{"compound": "InGaTe₃", "space_group": "Cmc2₁", "method": "r2SCAN+D3(BJ)+SOC", "volume [Å³ per atom]": 32.3}
{"compound": "Bi5SbWO12", "space_group": "P1", "method": "r2SCAN meta-GGA", "volume [Å³ per atom]": 15.5}
{"compound": "HfGe₅N₈", "space_group": "I-4", "method": "MS-PBEl", "formation energy [eV per atom]": -0.14}
{"compound": "Au₇Co", "space_group": "Fm-3m", "method": "MACE-MPA-0 (machine-learned potential)", "remark": "not the ground state", "longitudinal speed of sound in a polycrystal [km/s]": 3.129, "transverse speed of sound in a polycrystal [km/s]": 1.191, "elastic Debye temperature [K]": 155.2}
{"compound": "NiCu₄", "space_group": "I4/m", "method": "WC", "density of states within about 0.4 eV of the Fermi level [states/eV per atom]": 0.505}
{"compound": "PtPdCuSn", "space_group": "I-4m2", "method": "MACE-MPA-0 (machine-learned potential)", "shear modulus (Hill average) [GPa]": 38.90, "Young's modulus (Hill average) [GPa]": 107.1, "elastic constant C11 [GPa]": 183.0, "elastic constant C12 [GPa]": 110.3, "elastic constant C13 [GPa]": 132.9, "elastic constant C33 [GPa]": 181.6}
{"compound": "TiRhAg₂", "space_group": "I4/mmm", "method": "PBEsol+DMFT", "largest lasting moment of a d shell in the paramagnet [μB]": 0.178, "largest instantaneous moment of a d shell [μB]": 1.619, "mass enhancement of the quasiparticles": 1.194}
{"compound": "PtCu₂Al", "space_group": "Pmm2", "method": "HSE06 hybrid DFT", "density of states within about 0.2 eV of the Fermi level [states/eV per atom]": 0.267, "mean Fermi velocity [10⁵ m/s]": 9.147}
{"compound": "Ba₄ZnIn", "space_group": "P4/mmm", "method": "r2SCAN meta-GGA", "remark": "doubtful", "density of states within about 0.2 eV of the Fermi level [states/eV per atom]": 0.715}
{"compound": "phosphorus trioxide (P₂O₃)", "space_group": "R3m", "expt.": "P2O3 (P21/m): volume 16.60 Å³/atom (diffraction)", "method": "r2SCAN+D3(BJ)", "volume [Å³ per atom]": 16.6}
{"compound": "vanadium (V)", "space_group": "Im-3m", "method": "WC", "density of states within about 0.4 eV of the Fermi level [states/eV per atom]": 1.677}
{"compound": "K₂Na₂TiTe₄", "space_group": "C222", "method": "TM", "remark": "doubtful", "mean electron effective mass [electron masses]": 3.06}
{"compound": "cubic dicalcium stannide", "space_group": "Fm-3m", "expt.": "Ca2Sn (Pnma): band gap 0.9 eV (298 K)", "method": "PBEsol+SOC", "theoretical band gap [eV]": 0.52}
{"compound": "LiSnBr₃", "space_group": "P2₁/m", "system": "+2.25% shear deformation between [100] and [010]", "method": "r2SCAN meta-GGA", "mean distance to the nearest neighbour [Å]": 2.670, "shortest distance from Br to its first shell of neighbours [Å]": 2.531, "longest distance from Br to its first shell of neighbours [Å]": 3.118}
{"compound": "Al4NP2As", "space_group": "P-4m2", "method": "DFT-LDA", "volume [Å³ per atom]": 17.4}
{"compound": "TaNbWSi6", "space_group": "P2", "method": "PET-MAD-S 1.6 (machine-learned potential)", "shear modulus (Hill average) [GPa]": 150.0, "Young's modulus (Hill average) [GPa]": 351.8, "Poisson's ratio (Hill average)": 0.173, "longitudinal speed of sound in a polycrystal [km/s]": 6.768, "transverse speed of sound in a polycrystal [km/s]": 4.256, "elastic Debye temperature [K]": 579.4}